Calculated properties

Q: What does PET-MAD-S 1.6 (machine-learned potential) give for In2AlSb3 (P3m1) (-2% uniaxial strain along [11-20])?
A: The mean atomic volume is 32.8 Å^3/atom.

Q: What does PET-OMAD-S (machine-learned potential) give for rock-salt PbSe (Fm-3m) (-2% biaxial strain in the (111) plane)?
A: The lowest optical phonon frequency at Γ (imaginary shown as negative) is 45.36 cm⁻¹.

Q: What does GGA-PBEsol give for 10H-zinc sulfide (uniaxially strained by -3% along [1-100])?
A: The average Poisson strain is 0.944 %.

Q: What does GGA-PBE give for Lu2FeC4 (Ibam)?
A: The lattice constant a is 7.416 angstrom, the unit-cell edge length b is 9.311 angstrom and the unit-cell parameter c is 4.933 angstrom.

Task: estimate the GGA-PBE result for TiGeO4 (Cmmm, orthorhombic) ((001) biaxial strain, ε = +1.6%) (remark: doubtful).
Answer: lowest optical phonon frequency at Γ (imaginary shown as negative) -36.20 cm⁻¹, direction-averaged optical dielectric constant 6.041 and n_avg (long-wavelength limit, mean over directions) 2.458

Q: What does GGA-PBE give for Sc2InN3 (scandium indium nitride) (Immm, orthorhombic) (uniaxially strained by -2% along [010]) (remark: doubtful)?
A: The harmonic mean of the directional hole effective masses is 0.491 m_e.

Q: What does GGA-PBEsol give for InSc3O6 (indium scandium oxide) (R3, rhombohedral)?
A: The calculated direct gap E_g,dir is 3.754 eV.

Task: estimate the GGA-PBE result for a sheet of AsSbSeTe2 (+1.5% equibiaxial in-plane strain).
Answer: lowest optical phonon frequency at Γ (imaginary shown as negative) 42.49 cm⁻¹

Q: What does SevenNet-l3i5 (machine-learned potential) give for ferroelectric orthorhombic zirconia?
A: The mean atomic volume is 11.8 Å^3/atom.
In experiments on it, the volume is 11.28 Å³/atom (diffraction).

Task: estimate the GGA-PBEsol result for RuWCN (P-6m2, hexagonal) (at 6 gigapascals).
Answer: lattice constant a 2.856 angstrom, unit-cell parameter c 11.15 angstrom, calculated density 13.11 g cm⁻³, mean nearest-neighbor separation 2.132 angstrom, minimum distance from W to its nearest neighbors 2.109 angstrom and longest W–X distance (X = first-shell neighbor) 2.168 angstrom

Q: What does r²SCAN give for cubic lead titanate (Pm-3m, cubic) (Pmmm initial structure) (remark: doubtful: it includes the strain energy of another functional's geometry)?
A: The heat of formation is -2.50 eV/atom.
As measured, PbTiO3 (macedonite, P4mm) has a formation enthalpy of -1198.7 kJ/mol (298.15 K).

Q: What does PBE+D3(BJ) give for Hf4S2Se3Te3 (P3m1) (remark: doubtful)?
A: The electronic DOS in a window of about ±0.4 eV centered on the Fermi energy is 0.204 states/eV per atom.

Task: estimate the MACE-MPA-0+D3(BJ) (machine-learned potential) result for GeSiO4 (Cmmm, orthorhombic) ([001], [100] shear strain component = +3.38%).
Answer: ΔE vs. the undeformed cell 6.872 meV per atom and σ_shear 7.462 GPa

Q: What does optB88-vdW give for gallium nitride?
A: The mean atomic volume is 11.8 Å^3/atom.
Experimentally, it has a volume of 11.52 Å³/atom (diffraction).

Task: estimate the LDA result for CrMnSi2 (chromium manganese silicide) (P21, monoclinic).
Answer: electronic DOS in a window of about ±0.2 eV centered on the Fermi energy 0.793 states/eV per atom, spin polarization near the Fermi level -0.17 % and largest local magnetic moment (spin contribution) 1.464 μB

Task: estimate the EAM (force field) result for W3Mo2 intermetallic (Fmmm, orthorhombic) ((001) biaxial strain, ε = +2%).
Answer: ΔE vs. the undeformed cell 19.17 meV per atom and average in-plane stress (tensile positive) 9.342 GPa